Computed values

Calculations on intermetallic Zr2PtZn (space group P4mm, No. 99) with PBE yield a DOS within ~0.2 eV of EF of 0.625 states/eV per atom and a mean Fermi velocity ⟨vF⟩ of 4.064 10⁵ m/s.
With PBE+D3(BJ), we obtain for 4H-SiC (initial space group P63mc, form 1) (remark: without LO-TO splitting) a highest-frequency Γ mode without LO–TO splitting of 917 cm-1. When SiC (3-layer polytype, F-43m) is measured, the highest zone-centre phonon is 795 cm⁻¹ (Raman).
With PBE0@PBE, we obtain for sodium lanthanum hafnium oxide (NaLaHf2O6) (space group P4/mmm, No. 123) (external pressure of 6 GPa) a computed minimum direct band gap of 6.297 eV.
Calculations on orthorhombic BaI2 with PBE+D3(BJ) (remark: without LO-TO splitting) yield a highest-frequency Γ mode without LO–TO splitting of 109 cm-1.